First-principles data

Task: estimate the DFT (r2SCAN) result for SiY8 (C2/m, monoclinic).
Answer: formation energy -0.19 eV atom⁻¹

Q: What does r2SCAN+rVV10 give for GeO5SiZn (C2/c, monoclinic)?
A: The formation energy is -2.25 eV atom⁻¹.

Task: estimate the DFT (r2SCAN) result for PdOs2O6 (Immm).
Answer: formation energy -0.94 eV atom⁻¹

Q: What does r2SCAN+U give for O2SbTi (Cmc21, orthorhombic)?
A: The formation energy is -2.42 eV atom⁻¹.

Task: estimate the DFT (r2SCAN) result for FeLaN2 (I-42d, tetragonal).
Answer: formation energy -0.77 eV atom⁻¹

Q: What does DFT (r2SCAN) give for Al2Be3Co2Rh4 (I4/mmm, tetragonal)?
A: The formation energy is -0.69 eV atom⁻¹.

Task: estimate the r2SCAN+rVV10 result for CuNi4Se5 (P21/m, monoclinic).
Answer: formation energy -0.32 eV atom⁻¹

Task: estimate the DFT (r2SCAN) result for Si2B11P (Cm).
Answer: formation energy -0.18 eV atom⁻¹

Task: estimate the r2SCAN+rVV10 result for OsPdS3 (P63/mmc, hexagonal).
Answer: formation energy -0.09 eV atom⁻¹

Q: What does DFT (r2SCAN) give for Ti4Cu2O (Fd-3m)?
A: The formation energy is -0.97 eV atom⁻¹.

Q: What does DFT (r2SCAN) give for Al4CoFe3 (I4/mmm, tetragonal)?
A: The formation energy is -0.26 eV atom⁻¹.

Q: What does DFT (r2SCAN) give for BPd6 (C2/c, monoclinic)?
A: The formation energy is -0.20 eV atom⁻¹.

Task: estimate the r2SCAN+rVV10 result for Br8PmTa (P-1, triclinic).
Answer: formation energy -1.47 eV atom⁻¹

Task: estimate the DFT (r2SCAN) result for GeMo2N4 (Pnma, orthorhombic).
Answer: formation energy -0.41 eV atom⁻¹

Task: estimate the r2SCAN+rVV10 result for BrF5 (P-1, triclinic).
Answer: formation energy -1.04 eV atom⁻¹

Task: estimate the DFT (r2SCAN) result for As2Cs2Si (Ibam, orthorhombic).
Answer: formation energy -0.61 eV atom⁻¹

Q: What does DFT (r2SCAN) give for RbTe2Ti (R-3m, rhombohedral)?
A: The formation energy is -1.02 eV atom⁻¹.

Task: estimate the DFT (r2SCAN) result for CoZn (Pmma, orthorhombic).
Answer: formation energy 0.03 eV atom⁻¹

Q: What does DFT (r2SCAN) give for FeZnZr2 (Fm-3m, cubic)?
A: The formation energy is -0.15 eV atom⁻¹.

Task: estimate the DFT (r2SCAN) result for GaSiTi2 (Pmma, orthorhombic).
Answer: formation energy -0.64 eV atom⁻¹

Q: What does HSE06+D3 give for Bi4Te5 (P-3m1, trigonal)?
A: The formation energy is -0.24 eV atom⁻¹.
In the lab, Bi4Te5 (P-3m1) shows a formation enthalpy of -149.2 kJ/mol (powder, 298 K, EMF of concentration cells).

Task: estimate the r2SCAN+U result for Fe2RuO6 (Pbcn).
Answer: formation energy -1.38 eV atom⁻¹

Q: What does DFT (r2SCAN) give for TiMoSi2 (P21/m)?
A: The formation energy is -0.52 eV atom⁻¹.

Q: What does r2SCAN+rVV10 give for AgBi2PbSn2 (P4bm, tetragonal) (non-spin-polarized)?
A: The formation energy is 0.09 eV atom⁻¹.

Q: What does r2SCAN+rVV10 give for O6Ru2S (Pnma, orthorhombic)?
A: The formation energy is -0.99 eV atom⁻¹.

Q: What does DFT (r2SCAN) give for Cu3O3Y (P2/c, monoclinic)?
A: The formation energy is -1.67 eV atom⁻¹.

Task: estimate the r2SCAN+U result for HfO4V (C2/m, monoclinic).
Answer: formation energy -3.13 eV atom⁻¹

Q: What does DFT (r2SCAN) give for AlF3 (R3, rhombohedral)?
A: The formation energy is -3.64 eV atom⁻¹.
In experiments on AlF3 (R-3c), the formation enthalpy is -1504 kJ/mol (298 K).

Q: What does r2SCAN+rVV10 give for C12N20Y4 (P1, triclinic)?
A: The formation energy is -0.52 eV atom⁻¹.

Q: What does r2SCAN+rVV10 give for As2Se3Y4 (P63/mmc, hexagonal)?
A: The formation energy is -1.92 eV atom⁻¹.

Q: What does DFT (r2SCAN) give for NbO4Os (I41/a, tetragonal)?
A: The formation energy is -2.02 eV atom⁻¹.

Q: What does DFT (r2SCAN) give for MnNiSc6 (Amm2, orthorhombic)?
A: The formation energy is -0.12 eV atom⁻¹.